Simulation summary

We ran PBEsol on CoScTe (space group F-43m) and found that its computed band gap E_g is 0.93 eV.

When GaSiO₃ (space group P3̄1m) is calculated with r²SCAN, the computed band gap E_g is 4.58 eV.

When Lu2(CN2)3 (space group R-3c) is calculated with DD-RSH-CAM with spin-orbit coupling, the computed band gap E_g is 6.89 eV.

Measurements on Ga2Se3 (Cc) find a band gap of 1.96 eV (β, 300 K, indirect, electroabsorption). We ran evGW0 on beta-Ga₂Se₃ and found that its computed band gap E_g is 2.63 eV.

When pyrochlore Hf₂Y₂O₇ (space group Fd3̄m) is calculated with DD-RSH-CAM with spin-orbit coupling, the computed band gap E_g is 5.98 eV.

We ran r²SCAN on Nb2As4O11 (space group P-1) and found that its computed band gap E_g is 3.11 eV.

In the lab, MgSiO3 (enstatite, Pbca) shows a band gap of 8.8 eV (300 K, normal-incidence specular reflectance). When clinoenstatite (MgSiO₃) is calculated with HSE06, the computed band gap E_g is 6.75 eV.

Experimentally, GaAgSe2 (I-42d) has a band gap of 1.83 eV (chalcopyrite, 300 K). We ran r²SCAN on chalcopyrite GaAgSe₂ and found that its computed band gap E_g is 0.82 eV.

When perovskite ErLaO₃ is calculated with HSE06 (remark: 4f levels left out), the computed band gap E_g is 6.40 eV.

We ran HSE06+D3 on Ba₃ScCO₃F₇ (space group Cmcm) and found that its computed band gap E_g is 7.22 eV.

We ran r2SCAN+rVV10 on BeRuMo (space group Pnma) and found that its computed band gap E_g is 0.00 eV.

When InSbTe₃ (space group R3m) is calculated with HSE06, the computed band gap E_g is 0.74 eV.

When AgLaTe₂ (space group P3m1) is calculated with HSE06, the computed band gap E_g is 1.95 eV.

Experimentally, Cd0.8Zn0.2Te (alloy, F-43m) has an optical gap of 1.57 eV (300 K, transmission cut-on energy, optical transmission). We ran HSE06 on ZnCd₄Te₅ (space group R3m) and found that its computed band gap E_g is 1.53 eV.

When Sn₄NaSe₅ (space group I4/m) is calculated with r2SCAN+rVV10, the computed band gap E_g is 0.00 eV.

In the lab, VZn2BiO6 (P-1) shows a band gap of 2.4 eV (powder, diffuse reflectance). When VZn₂BiO₆ (space group P1̄) is calculated with r2SCANh, the computed band gap E_g is 3.90 eV.

We ran HSE06 on SnAu₃P₇ (space group P2₁/m) and found that its computed band gap E_g is 0.47 eV.

In experiments on NaBiO3 (R-3), the band gap is 2.6 eV. When ilmenite NaBiO3 (space group R-3) is calculated with HSE06, the computed band gap E_g is 2.65 eV.

When Ru₄Mn₂BaO₁₁ (space group C2/c) is calculated with HSE06, the computed band gap E_g is 0.09 eV.

When Bi₃Ba₄KO (space group I4/mcm) is calculated with r2SCANh, the computed band gap E_g is 1.50 eV.

As measured, ZnSr2Ge2O7 (P-421m) has a band gap of 4.31 eV (powder, 295 K, diffuse reflectance). We ran HSE06 on ZnSr₂Ge₂O₇ (space group P4̄2₁m) and found that its computed band gap E_g is 5.04 eV.

We ran DD-RSH-CAM with spin-orbit coupling on In₂K₂Te₃ (space group C2/m) and found that its computed band gap E_g is 1.98 eV.

We ran HSE06 on SrGeSe2 (space group Pmc21) and found that its computed band gap E_g is 1.17 eV.

We ran r²SCAN on Au₃Pd₄ (space group R3̄m) and found that its computed band gap E_g is 0.00 eV.

When Ga₄GeSb₂Te (space group I4̄2m) is calculated with DD-r2SCANH with spin-orbit coupling, the computed band gap E_g is 0.57 eV.

We ran HSE06 on Hg₄MgSe₅ (space group I4̄) and found that its computed band gap E_g is 0.59 eV.

We ran HSE06 on LaBiTe (space group Pnma) and found that its computed band gap E_g is 0.45 eV.

When Al₂CTe (space group I4̄2d) is calculated with DD-r2SCANH with spin-orbit coupling, the computed band gap E_g is 1.52 eV.

We ran HSE06 on AlInTe₂ (space group I4/mcm) and found that its computed band gap E_g is 0.27 eV.

We ran DD-r2SCANH with spin-orbit coupling on β-Zn2P2O7 (space group C2/m) and found that its computed band gap E_g is 7.90 eV.

When Cd₂TeO₅ (space group C2/c) is calculated with PBE0, the computed band gap E_g is 3.11 eV.

When Cu₃Pt₄La₂ (space group Cmce) is calculated with r²SCAN, the computed band gap E_g is 0.00 eV.